First-principles data

MgZn2O3 (I-4m2), -1% biaxial strain in the (100) plane | PET-MAD-S 1.6 (machine-learned potential) | strain-induced change in total energy 1.719 meV per atom | mean in-plane stress σ_∥ (positive = tensile) -2.280 GPa
Cd2HgS3 (I-4m2) | PBEsol (remark: without LO-TO splitting) | highest optical phonon frequency at Γ 282 cm-1
α-Li2O, under 5 GPa | GLLB-SC | computed lowest direct bandgap 9.634 eV
ordered Cd0.5Zn0.5S (P-4m2), under 1 GPa | HSE06@PBE | computed energy gap 2.56 eV
face-centered cubic Au, +1.5% equibiaxial strain in (110) | r²SCAN (remark: doubtful) | strain-induced change in total energy 2.934 meV per atom
2H-SnS2, under 6 GPa | PBE+D3(BJ) | computed lowest direct bandgap 1.484 eV [measured: SnS2 (CdI2 type (C6), P-3m1) at ambient pressure: smallest direct gap = 2.88 eV (direct transition, optical absorption)]
NaCl-type SrS, -1% uniaxial deformation along [001] | PBE | harmonic average of the effective mass of holes over crystal directions 0.519 m_e | strain-induced change in total energy 0.931 meV per atom | σ_uniaxial (tensile > 0) -1.097 GPa
SnSi3 (P-4m2), +0.75% biaxial strain in the (001) plane | PBEsol | bulk modulus B 73 GPa
Ti2MoCN2 (P3m1) | LDA (remark: doubtful: it includes the strain energy of another functional's geometry) | E_form -1.34 eV atom⁻¹
NiAs-type SnCu, -2% uniaxial deformation along [0001] | PW91 | density of electronic states g(E) within roughly 0.2 eV on either side of the Fermi level 0.334 states/eV per atom | Fermi-surface average of v_F 11.89 10⁵ m/s | strain-induced change in total energy 3.453 meV per atom | σ_uniaxial (tensile > 0) -2.647 GPa
delta′-NbN (P6_3/mmc), +1% equibiaxial strain in (0001) | WC | density of electronic states g(E) within roughly 0.2 eV on either side of the Fermi level 0.216 states/eV per atom | Fermi-surface average of v_F 4.755 10⁵ m/s
SrMg2Bi2 (P-3m1) | PET-MAD-S 1.6 (machine-learned potential) | V/N 32.4 Å^3/atom
BGaP2 (P-4m2) | PBE+D3(BJ) | computed energy gap 0.31 eV
RbBiS2 (R-3m) | PBEsol (remark: doubtful) | harmonic average of the effective mass of holes over crystal directions 0.805 m_e
ordered Mg0.25Zn0.75Te (I-42m) | r²SCAN | computed lowest direct bandgap 2.071 eV [measured: Mg0.25Zn0.75Te (alloy, F-43m): band gap = 2.4 eV (UV-vis-NIR transmittance)]
AgNCO (R3m), in the unit cell of NaNCO | PBE0@PBE | computed energy gap 4.12 eV
Hf3TaB8 (P6/mmm) | PET-OMAD-S (machine-learned potential) | bulk modulus B 231 GPa
magnesite (MgCO3) (R-3c), -0.5% biaxial strain in the (0001) plane | PET-MAD-S 1.6+D3(BJ) (machine-learned potential) | V/N 9.1 Å^3/atom [measured: unstrained MgCO3 (R-3c): volume = 9.30 Å³/atom (diffraction)]
NiRu2Al (F-43m) | PET-OMat-S (machine-learned potential) | V/N 13.3 Å^3/atom
TiAgMoAl5 (P4/mmm) | PBE (remark: doubtful: it includes the strain energy of another functional's geometry) | E_form -0.21 eV atom⁻¹
rutile OsO2, in the unit cell of RhO2 | PBEsol | average nearest-neighbour interatomic distance 1.931 angstrom | average nearest-neighbor distance at the 6-coordinate Os site 1.956 angstrom
α-Ta2C (P-3m1), -3.6% biaxial strain in the (0001) plane | RPBE | V/N 13.4 Å^3/atom [measured: unstrained Ta2C (P-3m1): volume = 13.77 Å³/atom (293 K, diffraction)]
T2-MgAl2C2 | HSE06@PBE | computed lowest direct bandgap 3.845 eV
CdZnO2 (P-4m2) | PBEsol (remark: without LO-TO splitting) | highest optical phonon frequency at Γ 503 cm-1
Cr3Si-type Mo3Si | PBEsol | V/N 14.4 Å^3/atom [measured: volume = 14.61 Å³/atom (diffraction)]
half-Heusler LiCdN | r2SCAN+D3(BJ) | V/N 12.4 Å^3/atom
W2MoC3 (P-6m2) | PBE | E_form -0.20 eV atom⁻¹
NiCuAl2 (P4/mmm) | PET-OMat-S (machine-learned potential) | elastic stiffness coefficient c44 103.0 GPa | Poisson's ratio (Hill) 0.321 | longitudinal sound speed in the polycrystalline material 6.054 km/s | v_t (polycrystal) 3.108 km/s | θ_D from elastic constants 446.2 K
L21 ScCu2In | PET-OMAD-S (machine-learned potential) | polycrystalline shear modulus in the Voigt-Reuss-Hill approximation 46.33 GPa | Young's modulus E in the Hill approximation 120.6 GPa | elastic stiffness coefficient c11 132.5 GPa | elastic stiffness coefficient c12 85.58 GPa | elastic stiffness coefficient c44 72.90 GPa | Poisson's ratio (Hill) 0.301
NaO4Re (I4_1/a), in the unit cell of NaO4I | PBE | computed lowest direct bandgap 3.554 eV
β-SrCN2 | PBEsol | V/N 16.9 Å^3/atom [measured: volume = 17.12 Å³/atom (293 K, diffraction)]
HfRuPtSi2 (I-4m2) | r²SCAN | bulk modulus B 214 GPa